DFT results

HfVSi2 in Pmmm, no. 47 | DFT (PBEsol) | V/N 14.8 Å³/atom
ScGaN2 in P3m1 | DFT (r2SCAN) | V/N 13.0 Å³/atom
Ba6N2PSb in P4/mmm, no. 123 | PET-OMat-S (machine-learned potential) | V/N 33.4 Å³/atom
ZnGeN2 in R-3m | optB88-vdW | V/N 10.0 Å³/atom [experiment: ZnGeN2 (Pna21): volume = 11.40 Å³/atom (diffraction)]
CeIr2P2 in P4/nmm, no. 129 | DFT (PBEsol) | V/N 16.1 Å³/atom
ordered Os2Al0.5Ga0.5O4 in F-43m, no. 216 | DFT (r2SCAN) | V/N 11.0 Å³/atom
cubic perovskite barium metatitanate, +1.2% biaxial strain in the (001) plane | DFT (PBE) | V/N 13.3 Å³/atom [experiment: unstrained BaTiO3 (Pm-3m): volume = 13.14 Å³/atom (298 K, diffraction)]
InGaO3 in R32, no. 155, R3 order with 75% unlike pairs | DFT (PBE) | V/N 11.6 Å³/atom [experiment: InGaO3 (P63/mmc): volume = 11.42 Å³/atom (diffraction)]
TiRuIr2Si8 in Cmmm, no. 65, at 12 GPa | CHGNet 0.3.0 (machine-learned potential) | V/N 14.2 Å³/atom
ordered W0.5Mo0.5S1.25Se0.75 in Pm, no. 6 | PET-OMat-S+D3(BJ) (machine-learned potential) | V/N 18.5 Å³/atom
stannite Cu2CdSnSe4 in I-42m | DFT (LDA) | V/N 23.5 Å³/atom [experiment: volume = 24.26 Å³/atom (diffraction)]
ordered CuCl0.75Br0.25 in P4/mmm, no. 123 | DFT (PBEsol) | V/N 15.9 Å³/atom